Computed values

With r2SCAN meta-GGA, we obtain for HfTaC2 (P4/mmm, tetragonal) a bulk resistivity at room temperature of 18.1 uOhm cm.
Calculations on rock-salt NbC (Fm-3m) (+1.2% uniaxial strain along [110]) with GGA-PBEsol yield a bulk resistivity at room temperature of 18.7 uOhm cm. Experimentally, unstrained NbC (cubic, Fm-3m) has a resistivity of 51 μΩ cm.
Calculations on Li3In2 (R-3m, rhombohedral) with r2SCAN meta-GGA yield a bulk resistivity at room temperature of 11.9 uOhm cm.
Calculations on B2 cobalt aluminide (+2.25% uniaxial strain parallel to [110]) with GGA-PBEsol yield a bulk resistivity at room temperature of 4.1 uOhm cm. Experimentally, unstrained CoAl (Pm-3m) has a resistivity of 14 μΩ cm (295 K).
With GGA-PBEsol, we obtain for AlB2-type TaB2 (P6/mmm) (remark: doubtful) a bulk resistivity at room temperature of 9.5 uOhm cm. In the lab, TaB2 (P6/mmm) shows a resistivity of 33 μΩ cm (298 K).
Calculations on Al (aluminum) (at 6 GPa) with GGA-PBEsol yield a bulk resistivity at room temperature of 1.9 uOhm cm. Measurements on Al (Fm-3m) at ambient pressure find a resistivity of 2.6 μΩ cm (bulk).
Calculations on LaRhGe3 (I4mm, tetragonal) with GGA-PBEsol yield a bulk resistivity at room temperature of 23.8 uOhm cm.
With r2SCAN meta-GGA, we obtain for NaAg2 (Fd-3m, cubic) a bulk resistivity at room temperature of 6.0 uOhm cm.
With GGA-PBEsol, we obtain for MoW2 (P-3m1, trigonal) a bulk resistivity at room temperature of 5.3 uOhm cm.
With GGA-PBEsol, we obtain for MoP (molybdenum phosphide) (P-6m2, hexagonal) ((10-10) plane strained biaxially by +3%) a bulk resistivity at room temperature of 12.8 uOhm cm.
Calculations on WMo2 (I4/mmm) with GGA-PBEsol yield a bulk resistivity at room temperature of 5.7 uOhm cm.
Calculations on Mo (molybdenum) ((001) plane strained biaxially by +0.8%) with r2SCAN meta-GGA yield a bulk resistivity at room temperature of 5.7 uOhm cm. Measurements on unstrained Mo (Im-3m) find a resistivity of 5.6 μΩ cm.
Calculations on NbVC2 (P-6m2) with r2SCAN meta-GGA yield a bulk resistivity at room temperature of 25.6 uOhm cm.
With GGA-PBEsol, we obtain for Hf3ZrN4 (Pm-3m, cubic) (keeping the Hf3TiN4 lattice) a bulk resistivity at room temperature of 8.9 uOhm cm.
With GGA-PBEsol, we obtain for β-lithium aluminide a bulk resistivity at room temperature of 35.3 uOhm cm. Experiment gives it a resistivity of 10 μΩ cm (NaTl type, approximate value).
Calculations on Hf2Ge (I4/mcm, tetragonal) with GGA-PBEsol yield a bulk resistivity at room temperature of 22.6 uOhm cm. Measurements on it find a resistivity of 40 μΩ cm (polycrystal, 293 K, four-probe).
Calculations on B2 ScCu (Pm-3m, cubic) with r2SCAN meta-GGA yield a bulk resistivity at room temperature of 22.5 uOhm cm.
Calculations on AgAu3 (P-3m1, trigonal) with r2SCAN meta-GGA yield a bulk resistivity at room temperature of 3.3 uOhm cm.
With GGA-PBEsol, we obtain for B1 lutetium monosulfide (remark: doubtful) a bulk resistivity at room temperature of 20.9 uOhm cm.
Calculations on CaIrSi3 (I4mm) (on the lattice of LaIrSi3) with GGA-PBEsol yield a bulk resistivity at room temperature of 30.3 uOhm cm.
Calculations on Pt2Ga3 (P-3m1, trigonal) with GGA-PBEsol yield a bulk resistivity at room temperature of 15.7 uOhm cm.
Calculations on Pt2Si (diplatinum silicide) (I4/mmm, tetragonal) (at 1.5 GPa) with GGA-PBEsol yield a bulk resistivity at room temperature of 4.1 uOhm cm. Experiment gives Pt2Si (I4/mmm) a resistivity of 35.2 μΩ cm (film, 295 K, four-point probe).
Calculations on hcp lutetium (at 4 GPa) with r2SCAN meta-GGA yield a bulk resistivity at room temperature of 46.2 uOhm cm. In experiments on Lu (hexagonal, P63/mmc) at ambient pressure, the resistivity is 58.2 μΩ cm (290 to 300 K).
Calculations on A7 antimony ((10-10) plane strained biaxially by -2.25%) with GGA-PBEsol (remark: doubtful) yield a bulk resistivity at room temperature of 21.8 uOhm cm. When unstrained Sb (R-3m) is measured, the resistivity is 41.7 μΩ cm (293 K, handbook value).